Simulation summary

At the DFT-HSE06 level, a (11-20) slab of ScPdGa [P-6m2] (d_slab = 8.7 Å) shows a theoretical electronic band gap of 0.00 eV. According to sX-LDA, the (100) surface of ScInZnSe3 [P21/m] (14.6 Å film) has a theoretical electronic band gap of 1.51 eV. According to DFT-HSE06, the (100) surface of ZrRh2 [Pnma] (11.1 Å film) has a theoretical electronic band gap of 0.00 eV. At the HSE06+D3 level, a two-dimensional (2D) nanosheet of RhTeBr [C2/m] (2-layer) shows a theoretical electronic band gap of 1.75 eV. At the DFT-HSE06 level, a (11-20) slab of FrCrSe2 [R-3m] (d_slab = 7.7 Å) shows a theoretical electronic band gap of 1.11 eV. At the DFT-HSE06 level, a (10-10) slab of Ti2Co3Si [P63/mmc] (d_slab = 8.3 Å) shows a theoretical electronic band gap of 0.00 eV. According to DFT-PBEsol, a (110) slab of LiAuS2 [C2/m] (d_slab = 12.6 Å) has a theoretical electronic band gap of 0.19 eV. According to DFT (LDA), Hf2MoPd [P4/mmm] has a theoretical electronic band gap of 0.00 eV. According to rev-vdW-DF2, a (0001) slab of Sc4Pd2Al [R-3m] (d_slab = 7.3 Å) has a theoretical electronic band gap of 0.00 eV. According to WC, NaLiB2C2 [Pmm2] has a theoretical electronic band gap of 0.00 eV. According to HISS, a (11-20) slab of Sc2PAs [R-3m] (d_slab = 3.8 Å) has a theoretical electronic band gap of 1.77 eV. According to DFT-r2SCAN, a (001) slab of Fe2Pd8Al [C2/m] (d_slab = 17.4 Å) has a theoretical electronic band gap of 0.00 eV. According to HISS, a (11-20) slab of SrYPt2P2 [P-3m1] (d_slab = 4.1 Å) has a theoretical electronic band gap of 0.00 eV. At the HSE12s+SOC level, a (100) film of SrScP (about 10 Å thick (on the ordered crystal's own axes), with Sn for the outermost Sc) shows a theoretical electronic band gap of 0.00 eV. At the HISS level, a (10-10) slab of Sc4RhPd2Ga [R-3m] (d_slab = 6.7 Å) shows a theoretical electronic band gap of 0.00 eV. At the DFT-HSE06 level, Ga4GeSb2Te [I-42m] shows a theoretical electronic band gap of 0.77 eV. At the DFT-PBEsol level, a (11-20) slab of In2Ga2STe3 [R3m] (d_slab = 10.4 Å) shows a theoretical electronic band gap of 0.00 eV. At the HISS+SOC level, a (110) slab of CdSiN2 [I-42d] (d_slab = 13.5 Å) shows a theoretical electronic band gap of 3.38 eV. According to DFT-HSE06, TaPt4 [I4/m] has a theoretical electronic band gap of 0.00 eV. According to DFT-HSE06, NaF3 [R-3m] has a theoretical electronic band gap of 4.47 eV. At the DFT-r2SCAN level, ThPbI5Br [Cc] shows a theoretical electronic band gap of 2.83 eV. At the DFT-HSE06 level, a film with its surfaces parallel to the (110) planes of MgCo3Al2 (roughly 8 Å in thickness, outermost Al sites occupied by Ga) shows a theoretical electronic band gap of 0.00 eV. According to SCAN+rVV10, a (001) slab of Mg6Ga5Al [Immm] (d_slab = 19.2 Å) has a theoretical electronic band gap of 0.00 eV. According to DFT-HSE06, a (001) slab of α-FeSi2 (d_slab = 5.1 Å) has a theoretical electronic band gap of 0.00 eV. As measured, bulk FeSi2 (β, Cmce) has a band gap of 0.89 eV (direct, optical absorption). According to DFT-HSE06, Y2Ga2ICl7 [P1] has a theoretical electronic band gap of 3.28 eV. At the BEEF-vdW level, SrAg2Zn [R-3m] shows a theoretical electronic band gap of 0.00 eV. At the r2SCAN+rVV10 level, a two-dimensional (2D) nanosheet of Ga2TeSe [C2/m] (1-layer-thick film) shows a theoretical electronic band gap of 1.90 eV. Experiment gives GaTe0.5Se0.5 (alloy, monoclinic, C2/m) a band gap of 1.8 eV (nanostructure, photoluminescence). At the DFT-HSE06 level, the (010) surface of SrAu2Sn2 [P21/m] (4.6 Å film) shows a theoretical electronic band gap of 0.00 eV. At the DFT-PBEsol level, a (10-10) slab of CuIn [P6/mmm] (d_slab = 6.1 Å) shows a theoretical electronic band gap of 0.00 eV. At the DFT-HSE06 level, the (10-10) surface of Hf3Co2Zn3 [P-62m] (5.8 Å film) shows a theoretical electronic band gap of 0.00 eV. According to DFT-HSE06, a film with its surfaces parallel to the (0001) planes of Ba2NiF6 (roughly 9 angstroms thick, using the ordered phase's crystallographic axes, outermost barium atoms replaced by calcium) has a theoretical electronic band gap of 6.45 eV. At the HSEsol level, a (10-10) slab of Y3PdAl3Si2 [P-62m] (d_slab = 11.8 Å) shows a theoretical electronic band gap of 0.00 eV.